Calculated properties

| Compound | Symmetry | Case | Method | Volume [Å3/atom] | experiment |
|---|---|---|---|---|---|
| triclinic C$_{32}$H$_{30}$O$_{8}$S$_{2}$ | P$\bar{1}$ | - | PET-OMAD-S+D3(BJ) (machine-learned potential) | 9 | volume = 9.78 Å³/atom (100 K, diffraction) |
| hexagonal PbZr$_{4}$C$_{2}$Se | P$\bar{6}$m2 | - | r2SCAN+rVV10 | 17 | - |
| Hf3Zr3CoBi2 | P-62m | - | SevenNet-l3i5 (machine-learned potential) | 22 | - |
| rhombohedral PbB$_{2}$SnO$_{6}$ | R$\bar{3}$ | - | DFT (PBEsol) | 12 | - |
| monoclinic Al$_{2}$ZnSiN$_{4}$ | Pm | - | r2SCAN meta-GGA | 10 | - |
| TaNb2Ni2Al7 | Cm | -3% uniaxial strain along [010] | r2SCAN meta-GGA | 15 | - |
| Co2Pt2Ni3 | C2/m | +2.4% uniaxial strain along [010] | r2SCAN meta-GGA | 12 | - |
| tetragonal In$_{2}$Ni$_{2}$Co$_{2}$CdMg | P$\bar{4}$m2 | at 8 gigapascals | SevenNet-l3i5 (machine-learned potential) | 14 | - |